Experimentally, WMgO4 (P2/c) has a band gap of 4.95 eV (77 K, excitation threshold of thermally stimulated luminescence). We ran evGW@r2SCAN on huanzalaite (WMgO4) and found that its calculated widest gap in the density of states around E_F is 6.219 eV and its calculated gap between the highest occupied and lowest unoccupied levels is 6.219 eV.
We ran HSEsol on the point defect Sb(Se) in SnCd2Se4 (I-42m, No. 121) (1-in-20 replacement) and found that its calculated widest gap in the density of states around E_F is 1.035 eV, its calculated gap between the highest occupied and lowest unoccupied levels is 1.035 eV, its net spin magnetic moment per cell is 1 Bohr magnetons and its maximum site-projected spin moment is 0.372 Bohr magnetons.
In experiments on undoped V2O5 (Pmmn), the band gap is 2.2 eV (indirect). When Mn substituting for V in alpha-V2O5 (Pmmn) (1 in 8) is calculated with hybrid DFT (HSE06) (remark: doubtful), the calculated widest gap in the density of states around E_F is 2.820 eV.
When In6NP5 (Pmm2, No. 25) is calculated with MN15, the calculated widest gap in the density of states around E_F is 0.533 eV and the calculated gap between the highest occupied and lowest unoccupied levels is 0.533 eV.
When YTiSi2O7 (C2) is calculated with r2SCAN0 (remark: doubtful), the calculated widest gap in the density of states around E_F is 4.583 eV.
When a neutral Si vacancy in SnGe2Si3N8 (R3m) (28-atom cell) is calculated with hybrid DFT (HSE06), the calculated widest gap in the density of states around E_F is 2.425 eV and the calculated gap between the highest occupied and lowest unoccupied levels is 0.000 eV.
We ran DFT-PBEsol on Sr substituting for K in KCdN3O6 (R3) (1 in 4) and found that its calculated widest gap in the density of states around E_F is 1.935 eV and its calculated gap between the highest occupied and lowest unoccupied levels is 0.000 eV.
When a neutral Se vacancy (site 1 of 3) in a sheet of InGa5Te3Se3 (36-atom cell) is calculated with DFT (LDA), the calculated widest gap in the density of states around E_F is 1.410 eV and the calculated gap between the highest occupied and lowest unoccupied levels is 1.410 eV.